Computed values

- TiPt2SeTe5 in P3m1: PBE+D3(BJ) density of states within about 0.2 eV of the Fermi level 0.417 states/eV per atom, spin polarisation near the Fermi level 55.14 %, largest spin moment on one atom 0.401 μB
- Al₄C₂Sn in R3m, no. 160, under 4 GPa pressure: LDA density of states within about 0.2 eV of the Fermi level 0.221 states/eV per atom
- Fe₄N in Pm3̄m, no. 221: r²SCAN+rVV10 density of states within about 0.2 eV of the Fermi level 0.581 states/eV per atom, spin polarisation near the Fermi level -64.49 %, largest spin moment on one atom 3.021 μB [experimental value: ordered moment = 2.98 μB (γ' antiperovskite, for Fe, corner site Fe I)]
- alpha-Sn in Fd3̄m, no. 227: PBE density of states within about 0.2 eV of the Fermi level 0.084 states/eV per atom, shear modulus (Hill average) 20.53 GPa, Young's modulus (Hill average) 51.72 GPa, elastic constant C11 55.14 GPa, elastic constant C12 26.18 GPa, elastic constant C44 25.95 GPa [experimental value: C11 = 69 GPa (cubic, single crystal), C12 = 29.3 GPa (inelastic neutron scattering), C44 = 36.2 GPa (inelastic neutron scattering); Sn (I41/amd): Young's modulus = 50 GPa; Sn (body-centred tetragonal, I41/amd): shear modulus = 19 GPa]
- VNbCSi in R3m, no. 160, (0001)-plane biaxial strain: -1.5%, cell clamped out of plane: PBE density of states within about 0.2 eV of the Fermi level 0.918 states/eV per atom, mean Fermi velocity 3.399 10⁵ m/s, energy relative to the unstrained cell 7.961 meV/atom, mean in-plane stress, positive in tension -6.180 GPa
- Hf₂CoNi₃Si₄ in C222, no. 21, -2.25% (100) biaxial strain: PBE density of states within about 0.2 eV of the Fermi level 0.554 states/eV per atom, spin polarisation near the Fermi level -1.86 %, largest spin moment on one atom 0.470 μB, energy relative to the unstrained cell 14.57 meV/atom, mean in-plane stress, positive in tension -7.372 GPa
- TaSnPtS6 in P3m1, at 3 GPa: r²SCAN density of states within about 0.2 eV of the Fermi level 0.221 states/eV per atom
- PtNi₃Ge₂Si₂ in Pm, no. 6, -0.75% (001) biaxial strain: r²SCAN density of states within about 0.2 eV of the Fermi level 0.296 states/eV per atom